GW (G0W0@r2SCAN) predicts that SrCaNCl [No. 160] has a theoretical band gap of 3.60 eV. evGW0@PBEsol gives Ga4C3 [No. 166] ((0001)-plane biaxial strain: +1.6%) a theoretical band gap of 1.06 eV. EAM (force field) predicts that Ag2Cu5 [I4/mmm] has a shear modulus (Hill average) of 29.18 GPa, a Young's modulus (Hill average) of 80.69 GPa, an elastic constant C11 of 139.8 GPa, an elastic constant C12 of 84.53 GPa, an elastic constant C13 of 122.1 GPa and an elastic constant C33 of 154.1 GPa. r2SCAN+rVV10 predicts that Ge2Bi2Te5 [No. 160] has a theoretical smallest direct gap of 0.424 eV. r2SCAN predicts that half-Heusler TaPtGa has a bulk modulus of 194 GPa. optB86b-vdW gives Au4CuSi [No. 65] (constrained to the Au4CuGa lattice) a density of states within about 0.2 eV of the Fermi level of 0.317 states/eV per atom. LDA gives ordered W0.75Mo0.25SeTe [No. 25] a theoretical band gap of 0.83 eV. PET-MAD-S 1.6 (machine-learned potential) gives ordered CuAlSe0.5Te1.5 [No. 5] a shear modulus (Hill average) of 24.31 GPa, a Young's modulus (Hill average) of 63.61 GPa, a Poisson's ratio (Hill average) of 0.308, a longitudinal speed of sound in a polycrystal of 4.125 km/s, a transverse speed of sound in a polycrystal of 2.171 km/s and an elastic Debye temperature of 244.4 K. EAM (force field) predicts that NiCu2Al [No. 123] (remark: without LO-TO splitting) has a highest zone-center phonon of 300 cm⁻¹. PBEsol gives Ni3RhSi8 [No. 221] a bulk modulus of 170 GPa. Stillinger-Weber (force field) gives ordered HgS0.25Se0.75 [No. 156] a lowest optical phonon at the zone centre (negative if imaginary) of 32.07 cm⁻¹. PET-OMAD-S (machine-learned potential) predicts that half-Heusler ZrPtSn (+1.5% [001] uniaxial strain) has an energy relative to the unstrained cell of 2.087 meV/atom and a uniaxial stress, positive in tension of 2.079 GPa. MS-PBEl gives CrAsS4 [No. 12] (remark: doubtful: it includes the strain energy of another functional's geometry) a formation energy of -0.28 eV per atom. r2SCAN+rVV10 predicts that Cu7Si [No. 225] (-1% [110] uniaxial strain) has a density of states within about 0.2 eV of the Fermi level of 0.255 states/eV per atom, an energy relative to the unstrained cell of 0.680 meV/atom and a uniaxial stress, positive in tension of -1.999 GPa. LDA gives L12 ZrPt3 [No. 221] ((001)-plane biaxial strain: +0.75%) a volume of 15.7 Å³ per atom. In the lab, unstrained ZrPt3 (Pm-3m) shows a volume of 15.88 Å³/atom (diffraction). PET-MAD-S 1.6 (machine-learned potential) predicts that GaNbO4 [C2/m] has a volume of 12.5 Å³ per atom. In the lab, GaNbO4 (C2) shows a volume of 12.59 Å³/atom (diffraction). r2SCAN+SOC gives HfScZnGa [No. 216] (remark: doubtful: it includes the strain energy of another functional's geometry) a formation energy of -0.42 eV per atom. MS1 predicts that ordered In0.5Al0.5BN2 [No. 6] has an electron effective mass of 0.36 electron masses. PBEsol predicts that Ba2Cu2In [No. 71] has a density of states within about 0.2 eV of the Fermi level of 0.658 states/eV per atom, a shear modulus (Hill average) of 15.75 GPa, a Young's modulus (Hill average) of 41.39 GPa, a Drude plasma energy (mean over directions) of 3.599 eV, a resistivity times mean free path, ρλ (mean over directions) of 18.11 10⁻¹⁶ Ω m² and a Poisson's ratio (Hill average) of 0.314. LDA+SOC gives YInSc2Te2 [No. 99] ((001)-plane biaxial strain: -0.8%) a density of states within about 0.2 eV of the Fermi level of 1.046 states/eV per atom. PBEsol predicts that Zn6TiO8 [Fm-3m] (+1.5% uniaxial strain along [111], other dimensions held) has a lowest optical phonon at the zone centre (negative if imaginary) of 49.25 cm⁻¹, a mean electronic relative permittivity of 5.382, a long-wavelength refractive index (mean over directions) of 2.320 and a birefringence (extraordinary less ordinary index) of 0.012. PBEsol predicts that Sc3GaAl2N6 [No. 164] has an elastic Debye temperature of 828.8 K. MACE-MPA-0 (machine-learned potential) predicts that La6Sn3O2 [No. 139] has a volume of 29.3 Å³ per atom. OFR2 predicts that β-cristobalite silica [No. 122] has a theoretical smallest direct gap of 5.899 eV. Measurements on SiO2 (P42/mnm) find an optical gap of 8.75 eV (single crystal, 290 K, optical absorption threshold). PET-OMat-S (machine-learned potential) predicts that Zn3Ga2 [No. 164] has an elastic constant C11 of 52.51 GPa, an elastic constant C12 of 54.30 GPa, an elastic constant C13 of 43.70 GPa, an elastic constant C33 of 47.48 GPa and an elastic constant C44 of -5.86 GPa. r2SCAN gives Ni3PtAl4 [No. 47] (constrained to the Ru3PtAl4 lattice) (remark: without LO-TO splitting) a highest zone-center phonon of 310 cm⁻¹. PBEsol gives Mg2SnGeO6 [C2/m] a static dielectric constant of 19.4. r2SCAN gives Fe2Ni2Ga [No. 166] (constrained to the Fe2Ni2Al lattice) (remark: without LO-TO splitting) a highest zone-center phonon of 260 cm⁻¹. r2SCAN predicts that Na2CdSnO4 [No. 82] has a volume of 15.9 Å³ per atom. PBEsol predicts that NaTl3Br4 [No. 65] has a mean electronic relative permittivity of 4.786 and a long-wavelength refractive index (mean over directions) of 2.188. SevenNet-l3i5 (machine-learned potential) predicts that Nb2MoCo [No. 123] (uniaxial ε_[001] = +3.6%, ε_⊥ = 0) (remark: without LO-TO splitting) has a highest zone-center phonon of 199 cm⁻¹. PET-MAD-S 1.6+D3(BJ) (machine-learned potential) predicts that TiSi4C5 [No. 119] has a formation energy of -0.30 eV per atom.